Computed values

Within DFT-LDA, tetragonal Sc2Rh4CuPtB2 (space group I4/mmm, No. 139) is found to have a formation energy per atom of -0.67 eV/atom.
Within GGA-PBEsol, rhombohedral Na2PbHgCl6 (space group R3, No. 146) is found to have a wavenumber of the lowest-lying optical phonon at the Brillouin zone centre (negative if imaginary) of 50.25 cm⁻¹, a mean electronic dielectric constant ε_∞ of 3.888, a polarization-averaged long-wavelength refractive index of 1.972 and a birefringence (n_e − n_o) of 0.016.
ScAu4 (space group I4/m) was studied in WC, where its volume per atom equals 17.3 Å³ per atom.
tetragonal BaLa2Cd (space group P4mm, No. 99) was studied in optPBE-vdW, where its DOS within ~0.2 eV of E_F equals 1.364 states/eV per atom.
Within rVV10, monoclinic Y4TeSe3At4 (space group Cm, No. 8) is found to have a formation energy per atom of -1.51 eV/atom.
Within HISS, rhombohedral Ba2LaRuO6 (space group R-3, No. 148) (uniaxially strained by +2% along [11-20]) (remark: not the ground state) is found to have a maximum atom-resolved spin moment of 1.976 Bohr magnetons, an energy difference ΔE with respect to the unstrained lattice of 2.243 meV atom⁻¹ and a uniaxial stress (tension positive) of 2.637 GPa. As measured, unstrained Ba2LaRuO6 (P-1) has an ordered moment of 1.96 μB (powder, for Ru, neutron diffraction).
Within EAM (force field), orthorhombic TiPt4Al (space group Cmmm, No. 65) (ε_biax = +1% in the (001) plane) (remark: doubtful: it relaxed to a cell whose proportions differ from the given one's by over 8%) is found to have an energy difference ΔE with respect to the unstrained lattice of 1.428 meV atom⁻¹ and an average of the two in-plane principal stresses (tension taken as positive) of 1.436 GPa.
trigonal BaYZn2Ge2 (space group P-3m1, No. 164) was studied in MACE-MPA-0 (machine-learned potential), where its G_VRH equals 32.89 GPa, its E_VRH equals 81.54 GPa, its single-crystal elastic constant C11 equals 117.3 GPa, its single-crystal elastic constant C12 equals 27.61 GPa, its single-crystal elastic constant C13 equals 36.29 GPa and its single-crystal elastic constant C33 equals 57.68 GPa.
Within DFT-LDA, tetragonal CdGeBi2 (space group I-42d, No. 122) is found to have a DOS within ~0.2 eV of E_F of 0.147 states/eV per atom.
orthorhombic Pt2AgZn (space group Pmm2, No. 25) was studied in SevenNet-0 (machine-learned potential) (remark: without LO-TO splitting), where its maximum zone-center phonon frequency (no LO-TO splitting) equals 162 cm⁻¹.
monoclinic Sr2PbSnO6 (space group P21/c, No. 14) (P = 8 GPa) was studied in HSE (remark: without LO-TO splitting), where its maximum zone-center phonon frequency (no LO-TO splitting) equals 752 cm⁻¹.
cubic BaY3Pd (space group Pm-3m, No. 221) was studied in HSE (remark: doubtful: it includes the strain energy of another functional's geometry), where its formation energy per atom equals -0.28 eV/atom.
trigonal SnZr3SSe7 (space group P3m1, No. 156) was studied in r²SCAN+D3(BJ), where its average electron effective mass equals 0.48 m_e.
trigonal AlGeO3 (space group P-31m, No. 162) was studied in r²SCAN, where its m_h* (harmonic average over directions) equals 0.686 m_e.
Within r²SCAN, rhombohedral VNb5N6 (space group R32, No. 155) is found to have a DOS within ~0.4 eV of E_F of 0.141 states/eV per atom.
Within rVV10, hexagonal TiClI3 (space group P63mc, No. 186) (remark: without LO-TO splitting) is found to have a maximum zone-center phonon frequency (no LO-TO splitting) of 437 cm⁻¹.